Compound & Symmetry & System & Functional & Remark & Result & experiment \\
\hline
trigonal AuFeTe₂ & P3̄m1, No. 164 & - & LDA & doubtful: it includes the strain energy of another functional's geometry & formation energy from the elements 0.10 eV atom⁻¹ & - \\
SnAl2SiO6 & R3 & - & MACE-MPA-0 (machine-learned potential) & - & volume 10.2 Å3/atom & - \\
cubic perovskite RbMgF3 & Pm-3m & - & GGA-PBEsol & - & density ρ 4.153 g/cm3; mean nearest-neighbor separation 2.195 Å; a 4.055 Å; mean bond length between the Rb site and its 12 nearest neighbours 2.867 Å & - \\
orthorhombic Ta₂W₃Ge₂Si₈ & Fmm2, No. 42 & biaxial ε_∥ = +3%, (001) plane & GGA-PBEsol & - & DOS within ~0.4 eV of E_F 0.259 states/eV per atom; strain energy E_s 33.92 meV per atom; average of the two in-plane principal stresses (tension taken as positive) 12.22 GPa & - \\
BaSrAs & Imm2 & - & MACE-MPA-0 (machine-learned potential) & - & arithmetic mean of the Voigt and Reuss shear moduli 11.41 GPa; Young's modulus (Voigt–Reuss–Hill average) 29.91 GPa & - \\
triclinic Cd₃Br₄Cl₂ & P1̄, No. 2 & biaxial ε_∥ = -2.4%, (100) plane & LDA & - & conduction-band effective mass 0.26 m_0 & - \\
cubic BaZrO₃ & - & - & LDA & - & static dielectric constant κ 57.5 & static permittivity = 40 (cubic perovskite, ceramic, 10 K, dielectric spectroscopy) \\
tetragonal CaMoTe₂Cl & I4̄m2, No. 119 & - & PET-OMat-S (machine-learned potential) & doubtful: it relaxed to a cell whose proportions differ from the given one's by over 8% & arithmetic mean of the Voigt and Reuss shear moduli 7.62 GPa; Young's modulus (Voigt–Reuss–Hill average) 20.93 GPa; single-crystal elastic constant C11 27.39 GPa; single-crystal elastic constant C12 17.77 GPa; single-crystal elastic constant C13 29.48 GPa; single-crystal elastic constant C33 91.39 GPa & - \\
trigonal InGa₃Se₄ & P3m1, No. 156 & - & PET-MAD-S 1.6+D3(BJ) (machine-learned potential) & - & arithmetic mean of the Voigt and Reuss shear moduli 18.35 GPa; Young's modulus (Voigt–Reuss–Hill average) 46.12 GPa; single-crystal elastic constant C11 90.19 GPa; single-crystal elastic constant C12 26.24 GPa; single-crystal elastic constant C13 11.44 GPa; single-crystal elastic constant C33 37.38 GPa & - \\
Nb3Al5 & Pmmm & - & GGA-PBEsol & - & DOS within ~0.2 eV of E_F 0.545 states/eV per atom & - \\
hexagonal Sr₃BPO₃ & P6₃/mmc, No. 194 & - & HSE & - & calculated direct band gap 3.222 eV & - \\
trigonal MgZn₅S₆ & P3m1, No. 156 & - & PET-OMat-S (machine-learned potential) & - & volume 20.7 Å3/atom & - \\
InGaTe3 & P63/mmc & - & r²SCAN & - & volume 32.2 Å3/atom & - \\
monoclinic Ga₃AlAs₃Sb & Cm, No. 8 & -0.8% [001] uniaxial strain & GGA-PBEsol & - & conduction-band effective mass 0.04 m_0 & - \\
monoclinic K₂TaNbO₆ & Pm, No. 6 & -2.25% equibiaxial strain in (001), other strain components zero & r²SCAN & - & calculated direct band gap 3.064 eV & - \\
trigonal TiPBr & P3m1, No. 156 & - & PBE+D3(BJ) & - & calculated E_g 1.10 eV & - \\